DFT results

## monoclinic Sr₂AgAuO₄ (C2/m), (100) biaxial strain, ε = +1%
DD-RSH-CAM results
calculated band gap: 2.3 eV

## cubic Nb₃Sb (Pm3̄n), under 4 GPa
PBEsol results
calculated band gap: 0.0 eV
measured: Nb3Sb (Pm-3n) at ambient pressure: band gap 0 eV (a metal, no gap)

## monoclinic Zn₂SnTe₂Se₂ (P2)
HSE06 results
calculated band gap: 0.6 eV

## orthorhombic BaMgTe₂ (Pnma)
HISS results
calculated band gap: 2.6 eV

## Zr4S7Te (R3m)
r²SCAN results
calculated band gap: 0.4 eV

## tetragonal GeSi₂ (I4₁/amd), -2% [100] uniaxial strain
HSE06 results
calculated band gap: 0.9 eV

## tetragonal TiGa₂Al (I4̄m2)
HSE06 results
calculated band gap: 0.0 eV

## triclinic H₃BOF₄ (P1̄)
DD-r²SCANH results
calculated band gap: 14.8 eV

## cubic ZrTiW₄ (F4̄3m)
HSE06 results
calculated band gap: 0.0 eV

## MgSc2HfO6 (R3)
DD-RSH-CAM results
calculated band gap: 8.1 eV

## cubic Laves phase NbCr₂
HISS results
calculated band gap: 0.0 eV

## tetragonal Zn₂SeTe (P4̄m2), +0.5% [001] uniaxial strain
TASK results
calculated band gap: 2.3 eV
measured: unstrained ZnSe0.5Te0.5 (alloy, F-43m): band gap 2.12 eV

## trigonal In₅AlAs₂Sb₄ (P3m1)
HISS+SOC results
remark: doubtful: so small a gap may close between the k-points
calculated band gap: 0.1 eV

## rhombohedral HfSiC₂ (R3m)
HSE06 results
calculated band gap: 2.0 eV

## tetragonal Ga₂AlN₃ (I4̄m2)
B3LYP results
calculated band gap: 4.2 eV
measured: Ga2AlN3 (alloy, P63mc): band gap 4.09 eV (film, photoluminescence peak)

## orthorhombic SrIn₂O₄ (Pnma), +1.2% [001] uniaxial strain
HSE06 results
calculated band gap: 3.5 eV
measured: SrIn2O4 (Pnma): optical gap 3.8 eV (from a Tauc plot, at an unstated temperature, by diffuse reflectance, on a powder)